cubic ordered Sc0.25In0.75N (space group P-43m)
functional: DFT-r2SCAN
cell length a: 4.965 Å
density ρ: 6.044 g cm⁻³
mean nearest-neighbor separation: 2.125 Å

rhombohedral Al1 In4 P1 Sb4 (space group R3m)
functional: DFT-PBEsol
atomic volume: 31.6 A^3/atom

tetragonal Mo1 Sn2 (space group I4/mcm)
functional: PET-OMAD-S (machine-learned potential)
remark: without LO-TO splitting
highest optical phonon frequency at Γ: 244 cm⁻¹

hexagonal B1 Co1 (space group P63/mmc)
functional: WC
mean density of states in a window of roughly ±0.2 eV centred on EF: 0.195 states/eV per atom
⟨vF⟩: 5.340 10⁵ m/s

trigonal Al4 Cu1 Rh1 (space group P3m1)
functional: vdW-DF-C09
atomic volume: 14.9 A^3/atom

rhombohedral Ag2 Cl6 Pb1 Sr1 (space group R-3), uniaxial [1-100] strain of +0.75%
functional: DFT-HSE06
lowest zone-center optical phonon frequency (negative if imaginary): 13.16 cm⁻¹

tetragonal B2 Pb1 S4 (space group I422)
functional: DFT-PBEsol
elastic constant C44: 25.23 GPa
maximum zone-centre vibrational frequency of the computational cell: 779.0 cm⁻¹
VRH Poisson's ratio: 0.273
longitudinal wave velocity of the polycrystalline aggregate: 4.456 km/s
transverse elastic wave velocity in the polycrystal: 2.491 km/s
Debye temperature from elastic wave velocities: 311.0 K

Cd2ZrO4 (space group Pbam)
functional: DFT (LDA)
effective mass of electrons: 0.25 m0

trigonal C4 Ge1 Si4 Sn1 (space group P3m1)
functional: DFT-HSE06
mean density of states in a window of roughly ±0.2 eV centred on EF: 0.087 states/eV per atom

tetragonal Be1 Li2 S4 Sn1 (space group I-4), cell parameters taken from Li2BeSnSe4
functional: DFT-r2SCAN
static dielectric constant κ: 8.8

tetragonal Al3 As8 Ga1 In4 (space group I-4m2)
functional: DFT-HSE06
effective mass of electrons: 0.08 m0

tetragonal Au2 Ni1 Pd1 Sn8 (space group I4/mmm)
functional: BEEF-vdW
atomic volume: 24.9 A^3/atom

tetragonal N1 Ni1 Si1 Sr1 (space group P4/nmm)
functional: OFR2
mean density of states in a window of roughly ±0.2 eV centred on EF: 0.359 states/eV per atom

CaZn2Sn (space group Fm-3m)
functional: r2SCAN+rVV10
mean density of states in a window of roughly ±0.2 eV centred on EF: 0.243 states/eV per atom

MnAu5 (space group P-62m)
functional: DFT-HSE06
remark: without LO-TO splitting
highest optical phonon frequency at Γ: 162 cm⁻¹

Ta3VCo2 (space group Fmm2)
functional: DFT-PBEsol
mean density of states in a window of roughly ±0.4 eV centred on EF: 1.006 states/eV per atom
maximum zone-centre vibrational frequency of the computational cell: 345.4 cm⁻¹

Hf4CoAg (space group P4/mmm)
functional: optPBE-vdW
mean density of states in a window of roughly ±0.4 eV centred on EF: 0.699 states/eV per atom
spin polarization near the Fermi level: -6.52 %
largest on-site spin moment: 0.589 μB

BaMgC2O6 (space group R-3)
functional: BLYP
remark: without LO-TO splitting
highest optical phonon frequency at Γ: 1359 cm⁻¹

tetragonal Mg1 Mn1 Sn1 (space group P4/nmm)
functional: PET-OMat-S (machine-learned potential)
K0: 38 GPa

orthorhombic Cd3 Hg1 S1 Se3 (space group Amm2)
functional: MACE-MPA-0 (machine-learned potential)
Hill shear modulus: 13.21 GPa
Young's modulus (Voigt–Reuss–Hill average): 35.72 GPa
VRH Poisson's ratio: 0.353
longitudinal wave velocity of the polycrystalline aggregate: 3.194 km/s
transverse elastic wave velocity in the polycrystal: 1.524 km/s
Debye temperature from elastic wave velocities: 165.2 K

MgAgInAl (space group Cm), on the lattice of MgAgInGa
functional: DFT-HSE06
calculated energy band gap: 0.00 eV

tetragonal SiS2 (space group I-42d)
functional: PET-OMAD-S (machine-learned potential)
K0: 24 GPa

rhombohedral O6 Se1 Te1 (space group R-3), uniaxial [0001] strain of +2.4%
functional: DFT-r2SCAN
cell length a: 4.744 Å
lattice constant c: 12.94 Å
density ρ: 5.977 g cm⁻³
mean nearest-neighbor separation: 1.819 Å
d_min(O–first shell): 1.802 Å
maximum distance from O to its first-shell neighbors: 1.938 Å

trigonal C4 Nb2 Si1 Ti1 (space group P3m1), uniaxial [11-20] strain of +2.4%, laterally clamped
functional: DFT-r2SCAN
lowest zone-center optical phonon frequency (negative if imaginary): 89.43 cm⁻¹

Na3AuSe2 (space group R-3c)
functional: DFT-PBEsol
Debye temperature from elastic wave velocities: 181.7 K

tetragonal Be1 O1 (space group I4/m)
functional: DFT-PBEsol
atomic volume: 8.0 A^3/atom
expt.: Be1 O1 (P63mc): volume 6.90 Å³/atom (diffraction)

monoclinic K2 Pb1 Te4 Zr1 (space group P2/m)
functional: SevenNet-0 (machine-learned potential)
K0: 21 GPa

monoclinic Mo3 Se6 Ta1 Te2 (space group P2/m)
functional: DFT-r2SCAN
calculated energy band gap: 0.00 eV

trigonal B1 Se1 (space group P-3m1)
functional: DFT-HSE06
remark: doubtful: it includes the strain energy of another functional's geometry
energy per atom referenced to the R-3m structure: 0.11 meV atom⁻¹

SiSn (space group Pmna)
functional: DFT-HSE06
calculated energy band gap: 0.00 eV

tetragonal Au1 Cu1 Sn1 (space group I4/mmm)
functional: DFT-HSE06
atomic volume: 18.3 A^3/atom

orthorhombic Mg1 Rh2 Y2 (space group Immm), 1.5 GPa
functional: r2SCAN+SOC
atomic volume: 20.5 A^3/atom